{"formula": "AuAlS₂", "sg": "C2/m", "xc": "PBE", "E_form [eV/atom]": -0.44}
{"formula": "SnGeSSe₃", "sg": "P3m1", "xc": "PET-OMat-S+D3(BJ) (machine-learned potential)", "mean atomic volume [Å3/atom]": 23.3}
{"formula": "NbP", "sg": "I4₁md", "xc": "PBE", "B0 [GPa]": 188, "observed": "bulk modulus = 207 GPa (synchrotron XRD in a diamond anvil cell)"}
{"formula": "HfZrO₄", "sg": "P2₁", "case": "(001) plane strained biaxially by +2.4%", "xc": "PBEsol", "distance from hafnium to the furthest atom in its first coordination sphere [Å]": 2.257, "ε⊥ (normal to the (001) plane) [%]": -1.624}
{"formula": "Ag₅CuSn₂", "sg": "P2₁/m", "xc": "r2SCAN", "calculated band gap [eV]": 0.00}
{"formula": "YSc2AlN4", "sg": "C2", "case": "-1.5% biaxial strain in the (100) plane", "xc": "PBEsol", "unit-cell edge length a [Å]": 6.325, "unit cell dimension b [Å]": 12.45, "c [Å]": 5.454, "density ρ [g cm⁻³]": 4.893, "average distance from each atom to its closest neighbor [Å]": 2.138, "shortest bond length from Sc to its first coordination sphere [Å]": 2.117}
{"formula": "W₄GaSe₈", "sg": "F-43m", "xc": "GFN1-xTB (tight binding)", "remark": "without LO-TO splitting", "highest phonon wavenumber at q = 0 (without LO–TO splitting) [cm-1]": 306}
{"formula": "PdS₂", "sg": "Pbca", "case": "(001) biaxial strain, ε∥ = -2.4%, ε⊥ = 0", "xc": "vdW-DF-C09", "remark": "doubtful: it relaxed to a cell whose proportions differ from the given one's by over 8%", "calculated band gap [eV]": 0.00, "observed": "unstrained PdS2 (Pbca): band gap = 0.7 eV"}